Calculated properties

GGA-PBEsol run on RhBa3C3N3 (P6_3/m), at 4 gigapascals finished: mean electron effective mass = 0.71 m_e
GGA-PBEsol run on La4SbP2Se (P2/m) finished: elastic Debye temperature = 283.6 K
DSH run on brownmillerite barium indate, uniaxial strain ∥ [010]: -1% finished: calculated band gap = 3.10 eV; vs expt.: Ba2In2O5 (Ima2): optical gap 2.94 eV (at an unstated temperature, by diffuse reflectance spectroscopy, on a polycrystal)
PET-OMat-S (machine-learned potential) run on AlHf4C2As (P-6m2) (remark: without LO-TO splitting) finished: highest zone-center phonon frequency = 560 cm-1
r²SCAN run on CuNiLa2Si4 (Amm2) finished: lattice constant a = 4.101 Å, lattice constant b = 4.250 Å, lattice constant c = 16.81 Å, density = 5.809 g/cm³, mean distance to the nearest neighbour = 2.555 Å, shortest distance from Cu to its first shell of neighbours = 2.383 Å
r²SCAN+SOC run on MnSrSb2 (P4/nmm), under biaxial strain of +1.5% in the (001) plane finished: net magnetic moment = 0.00 μB/atom
PET-MAD-S 1.6 (machine-learned potential) run on radium oxide (F-43m) finished: energy relative to the rocksalt structure = -25.11 meV/atom
HSE06 run on Rb2MnH4 (I4/mmm) (remark: not the ground state) finished: net magnetic moment = 0.71 μB/atom
MACE-MPA-0 (machine-learned potential) run on FeBSi (C2/m) finished: bulk modulus = 136 GPa
SevenNet-0 (machine-learned potential) run on BiGaBa6Sb (P-6) finished: formation energy = -0.78 eV/atom
rev-vdW-DF2 run on W2VSi6 (Immm) finished: calculated band gap = 0.00 eV
PET-OMat-S (machine-learned potential) run on Al2Ag3Y (Cmmm) finished: bulk modulus = 88 GPa